Calculated properties

Experimentally, SnO2 (P42/mnm) has a volume of 11.91 Å³/atom (diffraction). PBE gives pyrite-type stannic oxide a volume per atom of 11.5 Å³ per atom.

LDA gives ordered Si0.75Ge0.25O2 in Immm a volume per atom of 8.1 Å³ per atom.

PET-OMAD-S (machine-learned potential) predicts that Nb2Ta4N3 in C2/m has a volume per atom of 13.1 Å³ per atom.

MACE-MPA-0 (machine-learned potential) gives Al2GaInN4 in Pm a volume per atom of 12.1 Å³ per atom.